Computed values

[DFT-r2SCAN] LiNi2IO6 (R3), neutral Ni-on-I antisite, 40-atom cell: net spin moment of the cell = 3 μB, largest spin moment on one atom = 1.655 μB
[PET-OMat-S (machine-learned potential)] Au3InBi2 (Cmcm): volume = 25.3 Å³ per atom
[DFT-r2SCAN] ordered Ga0.5Al0.5P0.25As0.75 (Amm2), neutral Al vacancy (next to 4 As), 32-atom simulation cell: mean outward shift of the defect site's first shell of neighbours = -0.173 Å, largest shift of a host atom = 0.204 Å
[PET-MAD-S 1.6 (machine-learned potential)] CaZn2Si2 (I4/mmm): volume = 17.8 Å³ per atom
[mBEEF] HfPt2Au, thin (110)-oriented layer, ca. 12 Å thick, outermost gold exchanged for silver: work function = 4.71 eV
[DFT-r2SCAN] ordered Sr0.125Ca0.875 (Fm-3m), substitutional Zr on the Sr site, 1/4 substitution: lattice constant a = 11.15 Å, mean distance from the doped site to its 12 nearest neighbours = 3.752 Å, change in volume per atom = -3.352 %
[DFT-PBEsol] Na16Ba6N (Im-3m), neutral Na vacancy (8-fold site), 46-atom cell, from the pure elements: formation energy = 0.39 eV
[MACE-MPA-0 (machine-learned potential)] HfZrAg (I4mm): shear modulus (Hill average) = 40.68 GPa, Young's modulus (Hill average) = 108.2 GPa, elastic constant C11 = 174.6 GPa, elastic constant C12 = 55.54 GPa, elastic constant C13 = 95.02 GPa, elastic constant C33 = 115.6 GPa
[DFT-r2SCAN] CrRh2 (I4/mmm): volume = 13.0 Å³ per atom
[DFT-PBEsol] MgAgBi (P4/nmm): density of states within about 0.4 eV of the Fermi level = 0.241 states/eV per atom
[DFT-PBEsol] Ti2Sn (P63/mmc), substitutional Lu on the Ti site (11-fold site), 1/24 substitution: substitution energy = 0.53 eV
[HSE06+D3] BiSeI (P21/m), 2D sheet, 3 ML: theoretical smallest direct gap = 2.324 eV, hole mass (harmonic mean over directions) = 1.492 m_e [measured: BiSeI (Pnma): smallest direct gap = 1.39 eV (film, room-temperature photoluminescence peak)]
[r2SCAN+D3(BJ)] Sr2AlNbO6 (Fm-3m), substitutional In on the Nb site, 1/4 substitution: theoretical widest gap near the Fermi level = 3.285 eV, theoretical gap between filled and empty levels = 0.000 eV
[DFT-PBEsol] LaNiSb2 (P4/nmm), neutral Sb-on-Ni antisite, 32-atom cell: density of states within about 0.4 eV of the Fermi level = 0.580 states/eV per atom
[MACE-MPA-0 (machine-learned potential)] SrRh2As2 (P21/c), substitutional Y on the Sr site, 1/8 substitution: substitution energy = 0.06 eV
[DFT-HSE06] Ba2PdAu6Si (R-3m), neutral Pd-on-Au antisite, 30-atom simulation cell: density of states within about 0.4 eV of the Fermi level = 0.324 states/eV per atom